Simulation summary

r2SCAN+rVV10 gives WSTe (space group R3m) (on the lattice of ReSTe) a computed E_g of 0.76 eV.

GFN1-xTB (tight binding) gives FeB3N4 (space group P-6m2, hexagonal) (remark: without LO-TO splitting) a maximum zone-center phonon frequency (no LO-TO splitting) of 1479 1/cm.

MACE-MPA-0 (machine-learned potential) predicts that Mo2RhNiAl4 (space group R-3m) (at 12 GPa) has a volume per atom of 13.0 Å3/atom.

DFT (LDA) predicts that MgZn2O3 (space group Cm, monoclinic) (+2.4% uniaxial strain along [100], other dimensions held) has a computed E_g of 1.25 eV. Measurements on MgZn2O3 (alloy, P63mc) find a band gap of 3.99 eV (film, optical transmission).

DFT (PBEsol) predicts that rock-salt AgBr (space group Fm-3m) (at 6 GPa) has a volume per atom of 21.0 Å3/atom. When AgBr (Fm-3m) at ambient pressure is measured, the volume is 24.07 Å³/atom (diffraction).

PBE+D3(BJ) gives cubic GaSb (remark: without LO-TO splitting) a maximum zone-center phonon frequency (no LO-TO splitting) of 224 1/cm. In the lab, it shows a highest zone-centre phonon of 225.6 cm⁻¹ (zinc blende, Raman scattering).

DFT (r2SCAN) predicts that Li6Fe5CoO12 (space group C2/m, monoclinic) has a net spin moment of 0.21 Bohr magnetons per atom.

r2SCAN+rVV10 gives Rb4Pd3Ni3S8 (space group C2, monoclinic) (+2% biaxial strain in the (001) plane, other dimensions held) a computed smallest direct gap of 1.222 eV.